With PBE, we obtain for Sr₂TiMnO₆ in P4/mmm (-0.8% biaxial strain in the (001) plane) (remark: not the ground state) a largest spin moment on one atom of 2.605 μB, an energy relative to the unstrained cell of 1.765 meV/atom and a mean in-plane stress, positive in tension of -2.767 GPa.
With LDA, we obtain for TiCoCuNi in P4mm a largest spin moment on one atom of 0.000 μB.
With r2SCAN, we obtain for MnPt₂Pd₉ in P3̄m1 (on the lattice of MnPt2Ni9) a largest spin moment on one atom of 3.798 μB.
Calculations on iron (Fe) in Fm3̄m with PBE (remark: doubtful) yield a largest spin moment on one atom of 0.000 μB. In experiments on Fe (γ, Fm-3m), the ordered moment is 0.7 μB (for Fe, neutron diffraction).
Calculations on RbFeV₂O₇ in P2/c with r2SCAN yield a largest spin moment on one atom of 4.090 μB.
Calculations on β-H₂NiO₂ with r2SCAN yield a largest spin moment on one atom of 1.716 μB. In the lab, H2NiO2 (P-3m1) shows an ordered moment of 2 μB (beta, brucite type, powder, for Ni, neutron diffraction).
Calculations on manganese(II) fluoride (MnF₂) in P4₂/mnm (on the lattice of NiF2) with WC yield a largest spin moment on one atom of 4.201 μB. In experiments on unstrained MnF2 (rutile, P42/mnm), the ordered moment is 5 μB (for Mn).
Calculations on calcium manganite (CaMnO₃) in Pnma with mBJ (remark: not the ground state) yield a largest spin moment on one atom of 2.498 μB. Experimentally, it has an ordered moment of 2.7 μB (perovskite, for Mn, 97% of Mn as Mn4+).